First-principles data

Within GGA-PBEsol, rhombohedral MgCaS2(11-20) surface in R-3m (5.7 Å film) is found to have a calculated minimum direct energy gap of 1.476 eV.
CdI2-type MgI2 in P-3m1 was studied in DFT-LDA, where its m_h* (harmonic average over directions) equals 0.648 m0.
rhombohedral AlBN2(11-20) surface in R3m (5.7 Å film) was studied in HSE06@PBE, where its ionization energy equals 6.2 eV.
Within AM05, γ-titanium monoaluminide (remark: doubtful: it includes the strain energy of another functional's geometry) is found to have a formation energy from the elements of -0.4 eV per atom. As measured, it has a formation enthalpy of -72.7 kJ/mol.
Within GGA-PBEsol, the (0001) surface of In2S3 in R-3c (5.9 Å film) is found to have a mean NN distance of 2.447 angstrom, a slab thickness between the outermost nuclei of 3.188 angstrom and a shortest interatomic distance of 2.402 angstrom.
N on the C site (NC) in hexagonal AlWNbC in P-6m2 (1 in 8) was studied in GGA-PBE, where its substitutional energy equals 0.0 eV.
Within GGA-PBEsol, the neutral Mg vacancy (VMg) (next to 4 Ga and 4 K) in rhombohedral Ga3Mg3K2 in R3m (32-atom cell, from the pure elements) is found to have an E_f of -1.1 eV.
cubic europium titanium oxide in Pm-3m was studied in SevenNet-l3i5 (machine-learned potential), where its V/N equals 12 Å3/atom. In experiments on EuTiO3 (Pm-3m), the volume is 11.91 Å³/atom (diffraction).
The (11-20) surface of SrGaSiH in P3m1 (4.2 Å film) was studied in HSE06@PBE, where its calculated minimum direct energy gap equals 1.591 eV.
orthorhombic tungsten diphosphide was studied in GGA-PBE, where its lattice constant a equals 3.188 angstrom, its lattice parameter b equals 11.21 angstrom, its unit-cell edge length c equals 5.003 angstrom, its crystal density equals 9.128 g/cc, its mean NN distance equals 2.280 angstrom and its shortest interatomic distance equals 2.172 angstrom. As measured, WP2 (Cmc21) has a = 3.164, c = 4.98 Å (orthorhombic Cmc2_1, powder X-ray diffraction, on the paper's own axes) and a density of 9.17 g/cm³ (MoP2 type).
Within RPBE, rutile germanium oxide(100) surface (11.2 Å film) is found to have an electron affinity χ of 6.6 eV.
A neutral Se vacancy in Mo2S3Se in P3m1 (24-atom cell, from the pure elements) was studied in PET-MAD-S 1.6+D3(BJ) (machine-learned potential), where its E_f equals 2.5 eV.
Within DFT-LDA, a neutral C vacancy in Nb3C2I in P-3m1 (24-atom cell) is found to have an electronic DOS in a window of about ±0.4 eV centered on the Fermi energy of 0.437 states/eV per atom.
B2 rubidium iodide(110) surface (15.4 Å film) was studied in PBEsol+D3, where its electron affinity χ equals 1.5 eV. Experimentally, RbI (Fm-3m) has an electron affinity of 1.2 eV.
Within GGA-PBEsol, tetragonal CuSnPF in P4/mmm is found to have an electronic DOS in a window of about ±0.4 eV centered on the Fermi energy of 0.151 states/eV per atom, a Hill shear modulus of 37.40 GPa, an E_Hill of 96.79 GPa, an elastic tensor component C11 of 102.9 GPa, an elastic tensor component C12 of 44.29 GPa and an elastic tensor component C13 of 40.19 GPa.
half-Heusler NiTiSi was studied in GGA-PBEsol, where its V/N equals 14 Å3/atom. In experiments on NiTiSi (Pnma), the volume is 13.19 Å³/atom (diffraction).
Within GGA-PBEsol, the (0001) surface of WSn2 in P6222 (12.5 Å film) is found to have a calculated band gap of 0.0 eV.
Within DFT-LDA, hcp zirconium is found to have a lattice constant a of 3.155 angstrom and a unit-cell edge length c of 5.073 angstrom. Measurements on Zr (P63/mmc) find a = 3.231, c = 5.148 Å.
Within GGA-PBEsol, As on the Pb site (AsPb) in tetragonal PbGe3 in P-4m2 (1 in 8) is found to have an electronic DOS in a window of about ±0.4 eV centered on the Fermi energy of 0.169 states/eV per atom.
Within PBE+D3, hexagonal trilithium antimonide(11-20) surface in P6_3/mmc (9.1 Å film) is found to have a calculated minimum direct energy gap of 0.704 eV. When Li3Sb (Fm-3m) is measured, the smallest direct gap is 3.1 eV (film, optical).
Within GGA-PBE, Ga substituting for Be in α-quartz BeF2 in P3121 (1 in 9) (remark: doubtful) is found to have a substitutional energy of 4.4 eV.
Within PBE+D3(BJ), rhombohedral Bi2MnTe4 in R-3m is found to have a V/N of 31 Å3/atom. In experiments on Bi2MnTe4 (R-3m), the volume is 31.69 Å³/atom (diffraction).
A neutral Sb-on-Al antisite (site 2 of 6) in Al2AsSb in P1 (24-atom cell) was studied in GGA-PBE, where its average outward relaxation of the first-neighbor shell around the defect equals 0.244 angstrom and its displacement d_max of the most displaced host atom equals 0.643 angstrom.
Within GGA-PBEsol, Ir on the Pt site (IrPt) in monoclinic Al4Ni3Pt in C2/m (1 in 4) is found to have an electronic DOS in a window of about ±0.4 eV centered on the Fermi energy of 0.403 states/eV per atom.
Within BLYP, ilmenite cadmium metastannate is found to have a V/N of 14 Å3/atom.
Within GGA-PBE, orthorhombic NbTa2C3 in Immm is found to have a V/N of 11 Å3/atom.
Within GGA-PBE, β-Si3N4 in P63/m is found to have a calculated minimum direct energy gap of 4.477 eV. In experiments on Si3N4 (cubic spinel, Fd-3m), the band gap is 4.8 eV (powder, soft X-ray absorption and emission spectroscopy).
Within r²SCAN, hexagonal Al3PdNi2Y3 in P-6 is found to have a V/N of 19 Å3/atom.
cubic Ag4Br3Cl in P-43m was studied in GGA-PBE (remark: doubtful: it includes the strain energy of another functional's geometry), where its excess enthalpy over a mechanical mixture of F-43m AgBr and F-43m AgCl equals 1.352 meV atom⁻¹.
A neutral Si vacancy (VSi) in elemental silicon (32-atom cell, from the pure elements) was studied in modified Tersoff (force field), where its E_f equals 3.5 eV. Experiment gives Si (Fd-3m) a vacancy formation energy of 3.6 eV (EPR).
orthorhombic PtHfSi2(010) surface in Pmn2_1 (11.4 Å film) was studied in PET-OMat-S (machine-learned potential), where its γ_surf equals 1.6 J m-2.
The neutral Bi vacancy (VBi) (site 1 of 2) in trigonal GeBi4Te7 in P-3m1 (36-atom cell, from the pure elements) was studied in PET-OMat-S (machine-learned potential) (remark: doubtful: it includes the strain energy of another functional's geometry), where its E_f equals 1.8 eV.